Crystal  Symmetry  Case  lab value  Theory  Remark  Result
CaPdRhGe<sub>2</sub>  I-4m2  neutral rhodium vacancy (V<sub>Rh</sub>), 25-site supercell, all Δμ = 0 relative to the elemental phases  -  PBEsol  -  energy of formation 1.45 eV
W<sub>2</sub>N  P6<sub>3</sub>/mmc  sulfur dopant on a nitrogen site (S<sub>N</sub>), on 1 of 8 sublattice sites  -  HSE06  -  DOS within ~0.4 eV of E<sub>F</sub> 0.412 states/eV per atom
W<sub>3</sub>Pd<sub>13</sub>  Amm2  hafnium dopant on a tungsten site (Hf<sub>W</sub>) (next to 11 Pd and 1 W), on 1 of 6 sublattice sites  -  PBEsol  -  DOS within ~0.4 eV of E<sub>F</sub> 0.733 states/eV per atom
Pb2MoO5  C2/m  F substituting for O (site 3 of 4), 1 in 20  undoped Pb2MoO5 (C2/m): band gap = 4.25 eV (single crystal, optical absorption edge)  r²SCAN+rVV10  doubtful  computed largest eigenvalue gap in the neighborhood of the Fermi level 2.128 eV
GaAl<sub>2</sub>PSb<sub>2</sub>  Cm  neutral antisite antimony on the phosphorus sublattice (Sb<sub>P</sub>), 30-atom supercell  -  HISS+SOC  doubtful: the k-points may have missed a band edge, or a crossing of bands  computed largest eigenvalue gap in the neighborhood of the Fermi level 1.631 eV; computed occupied-unoccupied gap 1.631 eV
BaAg4As2  P42/mnm  (001) surface, 8.6 Å film  -  HISS  -  computed electronic band gap 0.00 eV
ordered MgSi<sub>0.5</sub>Ge<sub>0.5</sub>PAs  C2  -  -  HSE06  -  mass density 3.318 g/cm³; mean NN distance 2.364 Å; a-axis lattice constant 8.233 Å; b-axis lattice constant 10.64 Å; c lattice constant 5.790 Å; interaxial angle β in the conventional cell 134.5 degrees
NiCuAl<sub>2</sub>(110) surface  Fm-3m  thickness t = 8.2 Å  -  PBEsol  -  workfunction 4.75 eV